* HgGaSe2 in R-3m: vdW-DF-C09 V/N 21.8 Å3/atom
* TlAsF<sub>6</sub> in No. 148, +3% biaxial (11-20) strain at constant perpendicular cell length: DFT-LDA calculated direct gap E<sub>g</sub>,dir 5.037 eV
* V<sub>2</sub>Te in No. 129, at the lattice parameters of Ta<sub>2</sub>Te: HSE06+D3(BJ) near-Fermi-level density of states (DOS, window half-width ≈ 0.2 eV) 0.420 states/eV per atom
* RbAlBr<sub>3</sub>Cl<sub>3</sub> in No. 1: DFT (PBEsol) ⟨ε<sub>∞</sub>⟩ 2.834, static refractive index n(0) averaged over directions 1.683
* Pt5Au in Cmmm: MACE-MPA-0 (machine-learned potential) formation energy 0.05 eV per atom
* 2H-MoTe<sub>2</sub> in No. 194, uniaxial strain ε = -1% along [0001]: hybrid DFT (HSE06) calculated direct gap E<sub>g</sub>,dir 1.388 eV [observed: MoTe2 (P63/mmc): smallest direct gap = 1.06 eV (roughly, as the A exciton's energy, at an unstated temperature, by spectroscopic ellipsometry, on exfoliated multilayer flakes)]
* YNiHgGe<sub>2</sub> in No. 119: hybrid DFT (HSE06) lowest zone-center optical phonon frequency (negative if imaginary) 33.29 1/cm
* HfSi in No. 225: DFT (PBEsol) elastic constant C<sub>44</sub> 18.66 GPa, ν<sub>H</sub> 0.338, longitudinal wave velocity of the polycrystalline aggregate 4.537 km/s, transverse acoustic velocity v<sub>T</sub> in polycrystalline form 2.247 km/s, Debye temperature from elastic constants 283.5 K
* Ba<sub>3</sub>Sc<sub>2</sub>ZrO<sub>9</sub> in No. 164, +3% equibiaxial strain in (11-20): HSEsol+SOC calculated electronic band gap 0.00 eV
* MoIr<sub>5</sub> in No. 65, at the lattice parameters of CrIr<sub>5</sub>: DFT (PBEsol) near-Fermi-level density of states (DOS, window half-width ≈ 0.2 eV) 0.695 states/eV per atom
* Cs<sub>2</sub>AuI in No. 123: DFT-LDA electron effective mass m* 0.33 m₀
* ordered InP<sub>0.8</sub>Sb<sub>0.2</sub> in No. 8, uniaxial strain ε = +2% along [100]: DFT (r2SCAN) unit-cell parameter a 14.42 angstrom, unit-cell parameter b 4.258 angstrom, lattice constant c 10.47 angstrom, density 4.911 g/cm³, nearest-neighbor distance averaged over all atoms 2.593 angstrom, smallest first-neighbour distance of phosphorus 2.565 angstrom
* fluorite-type PtAl2 in Fm-3m: DFT (PBEsol) calculated electronic band gap 0.00 eV [observed: band gap = 0 eV (a metal, no gap)]
* ZrPdSn in No. 216, +2% biaxial (111) strain at constant perpendicular cell length: GW (G0W0 from PBEsol) calculated electronic band gap 0.56 eV
* Pt<sub>2</sub>AgB in No. 65: rev-vdW-DF2 calculated electronic band gap 0.00 eV
* Pb<sub>2</sub>Fe<sub>2</sub>OS<sub>2</sub>F<sub>2</sub> in No. 139: DFT (PBEsol) (remark: without LO-TO splitting) maximum zone-center phonon frequency (no LO-TO splitting) 541 1/cm